As measured, Zn2PN3 (Cmc21) has a = 9.378, b = 5.477, c = 4.924 Å (powder X-ray diffraction, on the paper's own axes). We ran HSE on wurtzite-derived Zn2PN3 (+1% biaxial strain in the (001) plane) and found that its lattice constant a is 9.455 Å, its lattice constant b is 5.518 Å, its lattice constant c is 4.892 Å, its density is 5.303 g/cm³, its mean distance to the nearest neighbour is 1.764 Å and its shortest distance from N to its first shell of neighbours is 1.613 Å. We ran r²SCAN on Si3Ge5O16 (P1, No. 1) and found that its lattice constant a is 7.285 Å, its lattice constant b is 7.343 Å, its lattice constant c is 7.409 Å, its density is 3.869 g/cm³, its mean distance to the nearest neighbour is 1.662 Å and its shortest distance from Si to its first shell of neighbours is 1.607 Å. We ran r²SCAN on Ta4RhCu3Al4 (Amm2, No. 38) (at 10 GPa) and found that its lattice constant a is 7.949 Å, its lattice constant b is 4.961 Å, its lattice constant c is 8.463 Å, its density is 11.20 g/cm³, its mean distance to the nearest neighbour is 2.535 Å and its mean distance from the Rh site to its 12 nearest neighbours is 2.655 Å. When CH5NSe2 (Pc, No. 7) (at 4 GPa) is calculated with HSE06+D3, the lattice constant a is 3.888 Å, the lattice constant b is 5.348 Å, the lattice constant c is 10.30 Å, the density is 2.931 g/cm³, the mean distance to the nearest neighbour is 1.216 Å and the mean distance from the Se site to its first shell of neighbours is 1.804 Å. When C4H5BrN2O (P-1, No. 2) (-3% biaxial strain in the (001) plane) is calculated with HSE06+D3, the lattice constant a is 5.954 Å, the lattice constant b is 6.831 Å, the lattice constant c is 7.864 Å, the density is 2.047 g/cm³, the mean distance to the nearest neighbour is 1.224 Å and the shortest distance from C to its first shell of neighbours is 1.087 Å. When Ti3Si4C7 (R3m, No. 160) (+1.6% biaxial strain in the (0001) plane) is calculated with r²SCAN, the lattice constant a is 3.216 Å, the lattice constant c is 55.27 Å, the density is 3.421 g/cm³, the mean distance to the nearest neighbour is 1.935 Å, the shortest distance from C to its first shell of neighbours is 1.883 Å and the longest distance from C to its first shell of neighbours is 2.083 Å. Experimentally, Ge (P63/mmc) has a = 3.986, c = 6.577 Å (nanostructure, synchrotron X-ray diffraction). Experimentally, unstrained Ge (diamond, Fd-3m) has a density of 5.32 g/cm³ (298 K). When hexagonal-diamond Ge (P63/mmc) (+3% biaxial strain in the (11-20) plane) is calculated with r²SCAN, the lattice constant a is 4.077 Å, the lattice constant c is 6.803 Å, the density is 5.028 g/cm³, the mean distance to the nearest neighbour is 2.478 Å, the shortest distance from Ge to its first shell of neighbours is 2.478 Å and the longest distance from Ge to its first shell of neighbours is 2.532 Å. We ran r2SCAN+D3(BJ) on Sb6SeS5 (P1) (at 0.5 GPa) and found that its lattice constant a is 5.562 Å, its lattice constant b is 7.460 Å, its lattice constant c is 8.597 Å, its density is 5.035 g/cm³, its mean distance to the nearest neighbour is 2.532 Å and its shortest distance from Se to its first shell of neighbours is 2.650 Å. When MnSnS4 (P2/m, No. 10) (no spin) is calculated with r2SCAN+rVV10, the lattice constant a is 5.171 Å, the lattice constant b is 3.473 Å, the lattice constant c is 6.241 Å, the density is 4.476 g/cm³ and the mean distance to the nearest neighbour is 2.332 Å. When AlGaS2Te (Pmm2, No. 25) is calculated with HSE, the lattice constant a is 7.123 Å, the lattice constant b is 7.126 Å, the lattice constant c is 10.22 Å, the density is 3.693 g/cm³, the mean distance to the nearest neighbour is 2.343 Å and the shortest distance from Al to its first shell of neighbours is 2.269 Å. In experiments on LaFe4Al8 (ThMn12 type, I4/mmm), a = 8.82 Å (X-ray diffraction). When LaFe4Al8 (I4/mmm) (no spin) is calculated with r²SCAN, the lattice constant a is 8.743 Å, the lattice constant c is 4.942 Å, the density is 5.082 g/cm³ and the mean distance to the nearest neighbour is 2.582 Å. We ran r²SCAN on Cr4CP3 (C2) (at 4 GPa) and found that its lattice constant a is 8.100 Å, its lattice constant b is 7.693 Å, its lattice constant c is 5.838 Å, its density is 6.109 g/cm³, its mean distance to the nearest neighbour is 2.122 Å and its shortest distance from Cr to its first shell of neighbours is 1.997 Å. We ran r²SCAN on MoRu4Al3 (P4/mmm, No. 123) and found that its lattice constant a is 4.255 Å, its lattice constant c is 6.027 Å, its density is 8.844 g/cm³ and its mean distance to the nearest neighbour is 2.605 Å. When CdZn7S7Se (P3m1, No. 156) is calculated with r²SCAN, the lattice constant a is 3.858 Å, the lattice constant c is 25.52 Å, the density is 4.408 g/cm³ and the mean distance to the nearest neighbour is 2.354 Å. We ran r²SCAN on GaAlN2 (Cm, No. 8) (-0.75% biaxial strain in the (100) plane) and found that its lattice constant a is 11.56 Å, its lattice constant b is 3.123 Å, its lattice constant c is 5.404 Å, its density is 4.800 g/cm³, its mean distance to the nearest neighbour is 1.894 Å and its shortest distance from Al to its first shell of neighbours is 1.873 Å. We ran GGA-PBEsol on PbPr2Sc2O7 (I4/mmm, No. 139) and found that its lattice constant a is 4.009 Å, its lattice constant c is 20.52 Å, its density is 6.957 g/cm³, its mean distance to the nearest neighbour is 2.141 Å, its shortest distance from Pb to its first shell of neighbours is 2.835 Å and its longest distance from Pb to its first shell of neighbours is 3.061 Å. When Zr3Ta4C7 (R3m, No. 160) (-1.5% biaxial strain in the (0001) plane) is calculated with r²SCAN, the lattice constant a is 3.176 Å, the lattice constant c is 55.98 Å, the density is 11.01 g/cm³, the mean distance to the nearest neighbour is 2.249 Å, the shortest distance from C to its first shell of neighbours is 2.221 Å and the longest distance from C to its first shell of neighbours is 2.332 Å. We ran r²SCAN on Ca5Mg (C2/m, No. 12) and found that its lattice constant a is 13.64 Å, its lattice constant b is 4.186 Å, its lattice constant c is 8.706 Å, its density is 1.582 g/cm³, its mean distance to the nearest neighbour is 3.525 Å and its β of the conventional cell is 108.5 °. When PdNb2S6 (C2/m) (+2% uniaxial strain along [010]) is calculated with r2SCAN+D3(BJ), the lattice constant a is 11.74 Å, the lattice constant b is 3.341 Å, the lattice constant c is 9.906 Å, the density is 4.584 g/cm³, the mean distance to the nearest neighbour is 2.403 Å and the shortest distance from Pd to its first shell of neighbours is 2.325 Å. We ran r²SCAN on Ca2Ga2O5 (Ima2, No. 46) (+2% biaxial strain in the (001) plane) and found that its lattice constant a is 14.91 Å, its lattice constant b is 5.701 Å, its lattice constant c is 5.293 Å, its density is 4.422 g/cm³, its mean distance to the nearest neighbour is 1.996 Å and its shortest distance from Ca to its first shell of neighbours is 2.357 Å. When AlCl2Br (C2/m) is calculated with HSE06+D3, the lattice constant a is 11.92 Å, the lattice constant b is 7.381 Å, the lattice constant c is 7.320 Å, the density is 2.249 g/cm³, the mean distance to the nearest neighbour is 2.162 Å and the β of the conventional cell is 125.4 °. When C4H10N12O8 (C2/c) (at 1.5 GPa) is calculated with r2SCAN+D3(BJ), the lattice constant a is 26.05 Å, the lattice constant b is 4.469 Å, the lattice constant c is 10.64 Å, the density is 1.902 g/cm³, the mean distance to the nearest neighbour is 1.171 Å and the shortest distance from O to its first shell of neighbours is 0.980 Å. We ran r2SCAN+D3(BJ) on SnH2F2 (C2/c, No. 15) (remark: doubtful) and found that its lattice constant a is 8.327 Å, its lattice constant b is 4.438 Å, its shortest distance from F to its first shell of neighbours is 2.091 Å and its longest distance from F to its first shell of neighbours is 2.091 Å. Experimentally, CHN5O3 (Cc) has a = 7.995, b = 9.14, c = 6.227 Å (single crystal, 173 K, single-crystal X-ray diffraction, on the paper's own axes). We ran HSE06+D3 on CHN5O3 (Cc, No. 9) and found that its lattice constant a is 8.020 Å, its lattice constant c is 6.322 Å, its density is 1.918 g/cm³, its mean distance to the nearest neighbour is 1.221 Å, its β of the conventional cell is 100.2 ° and its shortest distance from O to its first shell of neighbours is 1.014 Å. When Ga3N2As (R3, No. 146) (at 4.5 GPa) is calculated with r²SCAN, the lattice constant a is 5.931 Å, the lattice constant c is 16.84 Å, the density is 6.062 g/cm³, the mean distance to the nearest neighbour is 2.030 Å, the shortest distance from Ga to its first shell of neighbours is 1.922 Å and the longest distance from Ga to its first shell of neighbours is 2.340 Å. As measured, unstrained InN (wurtzite, P63mc) has a density of 6.88 g/cm³ (300 K). We ran HSE on InN (P42/mnm, No. 136) (-1.5% biaxial strain in the (001) plane) and found that its lattice constant a is 5.963 Å, its lattice constant c is 3.582 Å, its density is 6.718 g/cm³, its mean distance to the nearest neighbour is 2.120 Å, its shortest distance from In to its first shell of neighbours is 2.120 Å and its longest distance from In to its first shell of neighbours is 2.180 Å. When Cr2TaMoC4 (Pmm2, No. 25) (-0.75% uniaxial strain along [010]) is calculated with r²SCAN, the lattice constant a is 2.867 Å, the lattice constant b is 5.406 Å, the lattice constant c is 4.969 Å, the density is 9.251 g/cm³, the mean distance to the nearest neighbour is 2.087 Å and the shortest distance from Ta to its first shell of neighbours is 2.213 Å. We ran HSE on BiS2 (C2/m, No. 12) (at 2 GPa) and found that its lattice constant a is 15.70 Å, its lattice constant b is 3.985 Å, its lattice constant c is 11.25 Å, its density is 6.509 g/cm³, its mean distance to the nearest neighbour is 2.418 Å and its shortest distance from S to its first shell of neighbours is 2.034 Å. We ran r²SCAN on Pt2Al (Pnma, No. 62) (-1.2% biaxial strain in the (010) plane) and found that its lattice constant a is 5.349 Å, its lattice constant b is 4.129 Å, its lattice constant c is 7.846 Å, its density is 15.99 g/cm³, its mean distance to the nearest neighbour is 2.545 Å and its shortest distance from Al to its first shell of neighbours is 2.545 Å. When LaMn2SiN (Cmcm, No. 63) (+0.75% uniaxial strain along [100]) is calculated with r²SCAN, the lattice constant a is 3.903 Å, the lattice constant b is 11.38 Å, the lattice constant c is 7.250 Å, the density is 5.998 g/cm³, the mean distance to the nearest neighbour is 2.198 Å and the shortest distance from N to its first shell of neighbours is 1.923 Å. When In3GaTe2S2 (F222, No. 22) (at 4.5 GPa) is calculated with r²SCAN (remark: doubtful: the k-mesh, or the interpolation on it, may be too coarse), the lattice constant a is 6.874 Å, the lattice constant b is 10.56 Å, the lattice constant c is 11.03 Å, the density is 6.085 g/cm³, the shortest distance from Ga to its first shell of neighbours is 3.215 Å and the longest distance from Ga to its first shell of neighbours is 3.437 Å. When Pb2CdSnS4 (P4mm, No. 99) is calculated with r²SCAN, the lattice constant a is 4.134 Å, the lattice constant c is 11.66 Å, the density is 6.449 g/cm³, the mean distance to the nearest neighbour is 2.728 Å, the shortest distance from S to its first shell of neighbours is 2.599 Å and the longest distance from S to its first shell of neighbours is 3.290 Å.